Calculated properties

At the r2SCAN+D3 level, gamma-CuI (F-43m) shows a volume per atom of 27 Å^3/atom. Measurements on CuI (F-43m) find a volume of 29.08 Å³/atom (diffraction).
At the r2SCAN+rVV10 level, monoclinic NaTl2BiF6 (C2/c, No. 15) shows a volume per atom of 17 Å^3/atom.
According to r2SCAN+rVV10, monoclinic CuHgPS4 (Pc, No. 7) has a volume per atom of 20 Å^3/atom.
At the DFT (r2SCAN) level, cubic gadolinium oxide shows a volume per atom of 16 Å^3/atom. Experiment gives Gd2O3 (Ia-3) a volume of 15.70 Å³/atom (diffraction).
At the r2SCAN+rVV10 level, monoclinic AgHg2Br5 (Cm, No. 8) shows a volume per atom of 30 Å^3/atom.
At the DFT (r2SCAN) level, monoclinic Li2InGaS4 (Pc, No. 7) shows a volume per atom of 21 Å^3/atom.
According to r2SCAN+rVV10, hexagonal HfF3 (hafnium trifluoride) (P6_3/mcm, No. 193) has a volume per atom of 14 Å^3/atom.
At the DFT-PBE level, trigonal MgAg3Ga2 (P-3m1, No. 164) shows a volume per atom of 18 Å^3/atom.
According to DFT (r2SCAN), trigonal Cs4Li2Sc4S9 (P3m1, No. 156) has a volume per atom of 25 Å^3/atom.
According to DFT (r2SCAN), LiHF2 (R-3m) has a volume per atom of 8 Å^3/atom.
At the DFT (r2SCAN) level, tetragonal K2PtF4 (I4/mmm, No. 139) (without spin polarization) shows a volume per atom of 18 Å^3/atom.
At the DFT (r2SCAN) level, tetragonal Gd2Pd2Pb (P4/mbm, No. 127) shows a volume per atom of 23 Å^3/atom. Experimentally, it has a volume of 22.54 Å³/atom (diffraction).
At the DFT (r2SCAN) level, ZrS2 (Pnma) shows a volume per atom of 18 Å^3/atom.
At the DFT (r2SCAN) level, orthorhombic CsPbPS4 (Pnma, No. 62) shows a volume per atom of 29 Å^3/atom. When it is measured, the volume is 28.09 Å³/atom (293 K, diffraction).
At the r2SCAN+U level, CuMn2F6 (C2) shows a volume per atom of 12 Å^3/atom.
At the DFT-PBE level, hexagonal Sc7Sn (P-6m2, No. 187) shows a volume per atom of 24 Å^3/atom.